Within rVV10, WReSSe3 (Pmn21, No. 31) is found to have a volume per atom of 20.5 A^3/atom. Within r2SCAN+SOC, SrMgInZn (R3m, No. 160) is found to have a volume per atom of 27.6 A^3/atom. CaPdCuZn (R3m, No. 160) was studied in vdW-DF, where its volume per atom equals 20.6 A^3/atom. Within r2SCAN, HfSiCSn (R3m) is found to have a volume per atom of 18.8 A^3/atom. ordered V2Te0.75Se0.25 (I4mm, No. 107) was studied in rVV10, where its volume per atom equals 18.4 A^3/atom. ordered ZnS0.25Se0.75 (P3m1, No. 156) (ε_biax = -1.5% in the (0001) plane) was studied in PET-OMAD-S (machine-learned potential), where its volume per atom equals 21.1 A^3/atom. Within PBEsol, CaZnGa2Si (Imm2, No. 44) is found to have a volume per atom of 18.6 A^3/atom. fluorite-type PtSn2 (Fm-3m, No. 225) (ε_biax = +2.4% in the (110) plane) was studied in optB88-vdW, where its volume per atom equals 24.9 A^3/atom. Measurements on unstrained PtSn2 (Fm-3m) find a volume of 22.25 Å³/atom (diffraction). Within PBEsol, CrB-type YSi (Cmcm) (+1.5% biaxial strain in the (100) plane) is found to have a volume per atom of 21.5 A^3/atom. VCoGe (P63/mmc, No. 194) (ε_biax = -2.4% in the (0001) plane) was studied in PET-OMAD-S (machine-learned potential), where its volume per atom equals 11.7 A^3/atom. CuPtAl2 (Cmmm, No. 65) was studied in HSE06, where its volume per atom equals 13.8 A^3/atom. TlCdInI3Br3 (P1, No. 1) was studied in PBEsol, where its volume per atom equals 36.7 A^3/atom. Within r2SCAN+rVV10, Rb2SnCl6 (P-3m1, No. 164) is found to have a volume per atom of 27.8 A^3/atom. In experiments on Rb2SnCl6 (Fm-3m), the volume is 28.94 Å³/atom (diffraction). Sr2SiF8 (C2/m, No. 12) was studied in LDA, where its volume per atom equals 13.4 A^3/atom. ZrS2 (P63mc, No. 186) was studied in rVV10, where its volume per atom equals 23.4 A^3/atom. Within r2SCAN, SrZnAsF (P4/nmm, No. 129) is found to have a volume per atom of 19.2 A^3/atom. ZrSnS3Te (P3m1, No. 156) was studied in r2SCAN+rVV10, where its volume per atom equals 25.3 A^3/atom. TiTaIr2 (Pm, No. 6) was studied in r2SCAN+SOC, where its volume per atom equals 15.7 A^3/atom. Within r2SCAN, ordered Mg0.25Zn0.25Cd0.5Te (Cm, No. 8) (ε_biax = +3% in the (010) plane) is found to have a volume per atom of 34.3 A^3/atom. Within PBEsol, SrTiV2O8 (P-3m1, No. 164) is found to have a volume per atom of 14.4 A^3/atom. Within PBEsol, TaO (R-3m) is found to have a volume per atom of 10.8 A^3/atom. Experiment gives TaO (Fm-3m) a volume of 10.50 Å³/atom (diffraction). BeAg2SnTe4 (I-4, No. 82) was studied in MACE-MPA-0 (machine-learned potential), where its volume per atom equals 31.0 A^3/atom. Within r2SCAN+rVV10, V3Mo5 (P4/mmm) (at 16 GPa) is found to have a volume per atom of 13.7 A^3/atom. Within LDA, Mg3Te2S (Cc, No. 9) (ε_biax = -1.5% in the (001) plane) is found to have a volume per atom of 28.0 A^3/atom. Within r2SCAN, NbPd2 (Cmcm) is found to have a volume per atom of 15.7 A^3/atom. TiSi5C6 (P3m1, No. 156) was studied in GFN1-xTB (tight binding), where its volume per atom equals 11.3 A^3/atom. base-centered orthorhombic (BCO) NiTi (ε_biax = -1.5% in the (001) plane) was studied in TM, where its volume per atom equals 13.2 A^3/atom. In experiments on unstrained NiTi (P21/m), the volume is 13.70 Å³/atom (diffraction). AgGaTe2 (R3m, No. 160) was studied in vdW-DF-cx, where its volume per atom equals 31.2 A^3/atom. As measured, AgGaTe2 (I-42d) has a volume of 29.51 Å³/atom (diffraction). Within rVV10, TaWSe3Te (P3m1, No. 156) (ε_biax = -1.5% in the (0001) plane) is found to have a volume per atom of 22.9 A^3/atom. Within SCAN+rVV10, wolframite-type MgWO4 (P2/c) (-2% biaxial strain in the (001) plane) is found to have a volume per atom of 10.5 A^3/atom. When unstrained MgWO4 (P2/c) is measured, the volume is 10.98 Å³/atom (diffraction). Cd2Mg4SOTe4 (C2) was studied in SevenNet-0+D3(BJ) (machine-learned potential), where its volume per atom equals 27.7 A^3/atom. Within GAM, W3Ta (Pmm2, No. 25) is found to have a volume per atom of 16.7 A^3/atom.